Simulation summary

| crystal | symmetry | experimental value | method | remark | result |
|---|---|---|---|---|---|
| V$_{2}$Zn$_{2}$MgO$_{8}$ | C2/m, monoclinic | - | HSE06 | - | density 4.435 g cm⁻³; nearest-neighbor distance averaged over all atoms 1.783 Å; a-axis lattice constant 9.872 Å; b-axis length 5.974 Å; cell parameter along the c axis 5.766 Å; ∠(a, c) of the conventional cell 122.0 ° |
| Pt3Zn2O8 | C2/m | - | r2SCAN | - | density 9.259 g cm⁻³; nearest-neighbor distance averaged over all atoms 1.999 Å; a-axis lattice constant 9.576 Å; b-axis length 6.038 Å; cell parameter along the c axis 5.332 Å; ∠(a, c) of the conventional cell 100.9 ° |
| Ca2Al2O5 | Ima2 | density = 3.481 g/cm³ (X-ray density), a = 14.469 Å (powder, Rietveld refinement, on the paper's own axes) | r2SCAN | - | density 3.490 g cm⁻³; nearest-neighbor distance averaged over all atoms 1.924 Å; a-axis lattice constant 14.40 Å; b-axis length 5.410 Å; cell parameter along the c axis 5.233 Å; average distance from Al to its 4 nearest neighbors 1.827 Å |
| PtMnSe$_{3}$S | Pm, monoclinic | - | r2SCAN+rVV10 | - | density 6.891 g cm⁻³; nearest-neighbor distance averaged over all atoms 2.432 Å; a-axis lattice constant 5.597 Å; b-axis length 3.605 Å; cell parameter along the c axis 6.197 Å; ∠(a, c) of the conventional cell 90.30 ° |
| Al$_{2}$GaIn$_{5}$As$_{8}$ | Amm2, orthorhombic | - | HSE06 | - | density 5.128 g cm⁻³; nearest-neighbor distance averaged over all atoms 2.521 Å; a-axis lattice constant 8.406 Å; b-axis length 8.400 Å; cell parameter along the c axis 11.90 Å; average distance from In to its 4 nearest neighbors 2.628 Å |
| W$_{3}$MoNb$_{4}$B$_{4}$ | Cm, monoclinic | - | r2SCAN | - | density 11.38 g cm⁻³; nearest-neighbor distance averaged over all atoms 2.260 Å; a-axis lattice constant 6.518 Å; b-axis length 6.354 Å; cell parameter along the c axis 7.659 Å; ∠(a, c) of the conventional cell 102.2 ° |
| Sc2Al3SiGe | Cm | - | r2SCAN | - | density 3.733 g cm⁻³; nearest-neighbor distance averaged over all atoms 2.574 Å; a-axis lattice constant 9.691 Å; b-axis length 3.925 Å; cell parameter along the c axis 6.427 Å; ∠(a, c) of the conventional cell 98.79 ° |
| Pb$_{5}$Se$_{5}$S | C2/m, monoclinic | - | r2SCAN | - | density 7.477 g cm⁻³; nearest-neighbor distance averaged over all atoms 2.942 Å; a-axis lattice constant 13.45 Å; b-axis length 6.005 Å; cell parameter along the c axis 8.500 Å; ∠(a, c) of the conventional cell 108.9 ° |
| Cu$_{3}$SbTe$_{3}$S | Cm, monoclinic | - | r2SCAN | - | density 5.907 g cm⁻³; nearest-neighbor distance averaged over all atoms 2.416 Å; average distance from S to its 4 nearest neighbors 2.337 Å; average distance from Te to its 4 nearest neighbors 2.638 Å |
| NiCu$_{5}$Pt$_{2}$Fe$_{2}$ | Pm, monoclinic | - | PBEsol | - | density 11.88 g cm⁻³; nearest-neighbor distance averaged over all atoms 2.518 Å; a-axis lattice constant 4.526 Å; b-axis length 2.621 Å; cell parameter along the c axis 10.46 Å; ∠(a, c) of the conventional cell 98.10 ° |
| LiNaPb2Br4Cl2 | P1 | - | HSE06 | - | density 4.500 g cm⁻³; nearest-neighbor distance averaged over all atoms 2.720 Å; a-axis lattice constant 7.350 Å; b-axis length 7.320 Å; cell parameter along the c axis 7.791 Å; average distance from Cl to its 4 nearest neighbors 2.900 Å |
| Ru$_{16}$IrCo | C2/m, monoclinic | - | r2SCAN | - | density 12.80 g cm⁻³; nearest-neighbor distance averaged over all atoms 2.646 Å; a-axis lattice constant 8.858 Å; b-axis length 8.011 Å; cell parameter along the c axis 7.554 Å; ∠(a, c) of the conventional cell 115.3 ° |
| MnTi$_{4}$Te$_{4}$ | I4/m, tetragonal | - | PBEsol | - | density 6.887 g cm⁻³; nearest-neighbor distance averaged over all atoms 2.741 Å; a-axis lattice constant 9.845 Å; cell parameter along the c axis 3.766 Å; average distance from Ti to its 7 nearest neighbors 2.764 Å; average distance from Mn to its 7 nearest neighbors 2.797 Å |
| Pb7Ga2 | P-31m | - | r2SCAN | - | density 10.14 g cm⁻³; nearest-neighbor distance averaged over all atoms 3.345 Å; a-axis lattice constant 5.980 Å; cell parameter along the c axis 8.404 Å; average distance from Ga to its 12 nearest neighbors 3.397 Å |
| SnHf$_{3}$O$_{8}$ | P2, monoclinic | - | HSE06 | - | density 8.998 g cm⁻³; nearest-neighbor distance averaged over all atoms 2.030 Å; a-axis lattice constant 4.855 Å; b-axis length 5.714 Å; cell parameter along the c axis 5.204 Å; ∠(a, c) of the conventional cell 90.43 ° |
| Fe3RuAl12 | Amm2 | - | HSE06 | - | density 3.949 g cm⁻³; nearest-neighbor distance averaged over all atoms 2.352 Å; a-axis lattice constant 6.333 Å; b-axis length 8.859 Å; cell parameter along the c axis 8.880 Å; average distance from Fe to its 9 nearest neighbors 2.435 Å |
| Sn$_{2}$Ca$_{4}$S$_{3}$O$_{5}$ | Pm, monoclinic | - | HSE06 | - | density 3.901 g cm⁻³; nearest-neighbor distance averaged over all atoms 2.261 Å; a-axis lattice constant 6.657 Å; b-axis length 3.467 Å; cell parameter along the c axis 10.91 Å; ∠(a, c) of the conventional cell 104.1 ° |
| In8Bi4Se3S | C222 | - | r2SCAN | - | density 7.612 g cm⁻³; nearest-neighbor distance averaged over all atoms 2.875 Å; a-axis lattice constant 8.578 Å; b-axis length 11.96 Å; cell parameter along the c axis 8.605 Å; average distance from Se to its 6 nearest neighbors 2.983 Å |
| Si$_{3}$Te$_{4}$ | C2/m, monoclinic | - | r2SCAN | - | density 5.362 g cm⁻³; nearest-neighbor distance averaged over all atoms 2.776 Å; a-axis lattice constant 15.27 Å; b-axis length 3.905 Å; cell parameter along the c axis 6.926 Å; ∠(a, c) of the conventional cell 116.9 ° |
| Os$_{2}$Mn$_{2}$VTa$_{3}$ | I4mm, tetragonal | - | r2SCAN | - | density 15.50 g cm⁻³; nearest-neighbor distance averaged over all atoms 2.622 Å; a-axis lattice constant 4.335 Å; cell parameter along the c axis 12.36 Å; average distance from Ta to its 14 nearest neighbors 2.843 Å; average distance from V to its 14 nearest neighbors 2.828 Å |
| Ir$_{3}$Ca$_{5}$S$_{4}$O$_{8}$ | Amm2, orthorhombic | - | PBEsol | doubtful | density 5.839 g cm⁻³; b-axis length 17.82 Å; cell parameter along the c axis 10.04 Å; average O nearest-neighbor distance 2.067 Å; average S nearest-neighbor distance 2.262 Å |
| SnSi$_{2}$Ge$_{6}$C | Cm, monoclinic | - | r2SCAN | - | density 4.974 g cm⁻³; nearest-neighbor distance averaged over all atoms 2.271 Å; a-axis lattice constant 20.24 Å; b-axis length 3.874 Å; cell parameter along the c axis 5.503 Å; ∠(a, c) of the conventional cell 105.5 ° |
| Pd$_{2}$Cu$_{3}$AuPt$_{2}$ | Fmmm, orthorhombic | - | r2SCAN | - | density 14.44 g cm⁻³; nearest-neighbor distance averaged over all atoms 2.705 Å; a-axis lattice constant 7.541 Å; b-axis length 7.759 Å; cell parameter along the c axis 7.788 Å; average distance from Cu to its 12 nearest neighbors 2.721 Å |
| SnGa$_{3}$Os$_{8}$W$_{4}$ | I4/mmm, tetragonal | - | PBEsol | - | density 18.32 g cm⁻³; nearest-neighbor distance averaged over all atoms 2.681 Å; a-axis lattice constant 5.732 Å; cell parameter along the c axis 14.27 Å; average distance from Ga to its 8 nearest neighbors 2.680 Å; average distance from Sn to its 8 nearest neighbors 2.715 Å |
| Pb$_{2}$SnO$_{4}$ | P1, triclinic | - | r2SCAN+rVV10 | - | density 8.040 g cm⁻³; nearest-neighbor distance averaged over all atoms 2.109 Å; a-axis lattice constant 5.076 Å; b-axis length 5.849 Å; cell parameter along the c axis 8.361 Å; average distance from Sn to its 3 nearest neighbors 2.067 Å |
| Si$_{8}$Ge$_{3}$C$_{3}$Sn$_{2}$ | Pm, monoclinic | - | r2SCAN | - | density 4.146 g cm⁻³; nearest-neighbor distance averaged over all atoms 2.144 Å; a-axis lattice constant 6.452 Å; b-axis length 3.662 Å; cell parameter along the c axis 12.31 Å; ∠(a, c) of the conventional cell 99.60 ° |
| WTaN$_{2}$ | Pc, monoclinic | - | r2SCAN | - | density 15.57 g cm⁻³; nearest-neighbor distance averaged over all atoms 2.167 Å; a-axis lattice constant 4.075 Å; b-axis length 4.076 Å; cell parameter along the c axis 5.441 Å; ∠(a, c) of the conventional cell 112.0 ° |
| Ga$_{2}$Cd$_{3}$ZnN$_{2}$O$_{4}$ | P1, triclinic | - | HSE06 | - | density 6.367 g cm⁻³; nearest-neighbor distance averaged over all atoms 1.979 Å; a-axis lattice constant 5.474 Å; b-axis length 5.872 Å; cell parameter along the c axis 5.899 Å; average distance from Zn to its 4 nearest neighbors 2.032 Å |
| wurtzite-stannite ZnCu$_{2}$GeS$_{4}$ | - | density = 4.35 g/cm³ (orthorhombic wurtz-stannite, calculated from X-ray cell), a = 7.509, b = 6.479, c = 6.192 Å (powder, on the paper's own axes) | HSE06 | - | density 4.316 g cm⁻³; nearest-neighbor distance averaged over all atoms 2.264 Å; a-axis lattice constant 7.454 Å; b-axis length 6.544 Å; cell parameter along the c axis 6.205 Å; average distance from Ge to its 4 nearest neighbors 2.234 Å |
| Y2VRh3 | R-3m | - | r2SCAN | - | density 8.415 g cm⁻³; nearest-neighbor distance averaged over all atoms 2.658 Å; a-axis lattice constant 5.587 Å; cell parameter along the c axis 11.77 Å; average distance from Rh to its 12 nearest neighbors 2.897 Å |
| Ba2SrSTeSe | Pm | - | r2SCAN | - | density 4.632 g cm⁻³; nearest-neighbor distance averaged over all atoms 3.243 Å; a-axis lattice constant 8.102 Å; b-axis length 4.647 Å; cell parameter along the c axis 11.44 Å; ∠(a, c) of the conventional cell 90.44 ° |
| Cd4Au4In3Sn | P-43m | - | r2SCAN | - | density 10.12 g cm⁻³; nearest-neighbor distance averaged over all atoms 2.828 Å; a-axis lattice constant 6.535 Å; average distance from Sn to its 4 nearest neighbors 2.826 Å; average distance from In to its 4 nearest neighbors 2.831 Å |